formula; symmetry; system; theory; remark; result; observed
Ca2PN3; Cmce; (001) surface, 16.8 Å film; GGA-PBEsol; -; IP 4.25 eV; -
CrCs₂I₆In(110) surface; #225; 16.6 Å slab; GGA-PBEsol; not the ground state; surface energy σ 0.14 J m-2; -
Cu₂PtRh(112̄0) surface; #160; 4.0 Å slab; HSE12; -; calculated Eg 0.00 eV; -
Pd₈SbTe₂; -; (100) film, ca. 7 Å thick, in the ordered crystal's own setting; MVS; -; density of states within about 0.2 eV of the Fermi energy 0.334 states/eV per atom; -
O₃PbRb₂(100) surface; #62; 9.1 Å slab; HSE; -; surface energy σ 0.94 J m-2; -
Ru2Co3NiAl6; Pmmm; Ga substituting for Al (next to 6 Al, 4 Co, 2 Ni and 2 Ru), 1 in 12; HSE; doubtful: it includes the strain energy of another functional's geometry; substitutional energy -0.15 eV; -
La4B2O4N; Cm; -; GGA-PBEsol; -; "volumetric mass density 7.002 g/cm^3; ⟨dNN⟩ 1.932 Å; lattice parameter a 12.26 Å; unit-cell edge length b 3.677 Å; c 9.033 Å; lattice angle β of the conventional cell 130.2 degrees"; -
GaIr₂Ti(100) surface; #139; 8.1 Å slab; optPBE-vdW; doubtful; density of states within about 0.2 eV of the Fermi energy 0.660 states/eV per atom; -
NdO₂; #12; -; SevenNet-0 (machine-learned potential); -; atomic volume 14.8 Å^3/atom; -
Mg₂O₆ScV; #146; neutral scandium vacancy (Vac(Sc)), simulation box of 40 atoms; MS-B86bl; -; "total spin moment ms of the cell 2.999 μ_B; largest local magnetic moment (spin contribution) 0.584 μ_B"; -
ClO₄Y₃; #63; substitutional sulfur impurity at the oxygen site (S(O)) (site 1 of 3), 1 of 16 replaced; r²SCAN; -; substitutional energy 2.92 eV; -
Ga₂HgPo₄(101) surface; #121; 5.5 Å slab; r²SCAN; -; IP 5.10 eV; -
Co₂Ge₃O₈(100) surface; #12; 4.8 Å slab; HSE; -; surface energy σ 0.60 J m-2; -
FeIrRuSi(110) surface; #216; 4.2 Å slab; r²SCAN; -; magnetic moment per atom 1.12 μB/atom; -
Nb₂Ti(001) surface; #139; 9.6 Å slab; HSE; -; calculated Eg 0.00 eV; -
Co₆Ge₄HfSi₂; #149; substitutional lead impurity at the germanium site (Pb(Ge)) (site 1 of 3), 1 of 12 replaced; HSE; doubtful: it includes the strain energy of another functional's geometry; substitutional energy 2.98 eV; -
LaY5Sb6; C2/m; -; PET-OMAD-S (machine-learned potential); -; atomic volume 29.5 Å^3/atom; -
TiV₂(101̄0) surface; #194; 13.0 Å slab; r²SCAN+D3(BJ); -; density of states within about 0.2 eV of the Fermi energy 1.633 states/eV per atom; -
Heusler Co₂HfSn; #225; substitutional iron impurity at the cobalt site (Fe(Co)), 1 of 16 replaced; HSE; doubtful: it includes the strain energy of another functional's geometry; substitutional energy 1.68 eV; -
Ag₂Al₇Mg₃; #166; -; HSE; -; density of states within about 0.4 eV of the Fermi energy 0.286 states/eV per atom; -
Hf3ZrTiSe10; -; S substituting for Se (site 2 of 10) in a sheet, 1 in 20; GGA-PBEsol; doubtful: it relaxed to a cell whose proportions differ from the given one's by over 8%; substitutional energy -0.43 eV; -
Co₂Ni₂Pt(001) surface; #12; 8.1 Å slab; HSE; doubtful: the run may have ended in a false, metastable or unconverged electronic or spin state; "density of states within about 0.2 eV of the Fermi energy 0.204 states/eV per atom; spin polarisation of the electronic states near the Fermi level 20.43 %; largest local magnetic moment (spin contribution) 2.516 μ_B"; -
Fe₅Ir₇; #65; -; r²SCAN; not the ground state; "lattice parameter a 5.372 Å; unit-cell edge length b 16.02 Å; c 3.757 Å; volumetric mass density 16.69 g/cm^3; ⟨dNN⟩ 2.634 Å; mean interatomic distance between iron and its 12 nearest neighbouring atoms 2.661 Å"; -
Al₂CoHf(001) surface; #63; 6.6 Å slab; GGA-PBEsol; -; density of states within about 0.2 eV of the Fermi energy 0.740 states/eV per atom; -
As₃In₇P₄; #1; -; r²SCAN; -; "lattice parameter a 4.239 Å; unit-cell edge length b 9.468 Å; c 10.37 Å"; -
MgO2; Pa-3; (110) surface, 5.1 Å film; HSE; -; calculated minimum direct energy gap 3.837 eV; MgO2 (Pa-3): optical gap = 4.41 eV (nanostructure, UV-Vis absorption)
InLa₂O₆Sc; #14; substitutional zirconium impurity at the indium site (Zr(In)), 1 of 4 replaced; r²SCAN; -; "lattice parameter a 8.177 Å; unit-cell edge length b 5.720 Å; c 5.872 Å; ⟨dNN⟩ (dopant site, 6-fold coordination) 2.115 Å; atomic volume change ΔΩ/Ω0 0.202 %"; -
Cu₂MoSe₄; -; sheet; r²SCAN; -; IP 5.45 eV; -
ordered W₀.₇₅Mo₀.₂₅C; -; (100) film, thickness ≈ 7 Å, indexed as {11-20} in the underlying hexagonal cell; HSE; -; electron work function 4.54 eV; -
MgHgZnCdS4; Cm; -; LDA; doubtful: it includes the strain energy of another functional's geometry; enthalpy of formation -0.82 eV per atom; -
CsK₂Pt₂RbTe₄; #5; -; r²SCAN; -; Debye temperature from elastic constants 128.6 K; -
Fe₅Ir; #65; -; OFR2; -; "density of states within about 0.2 eV of the Fermi energy 0.759 states/eV per atom; spin polarisation of the electronic states near the Fermi level 26.71 %; largest local magnetic moment (spin contribution) 2.602 μ_B"; -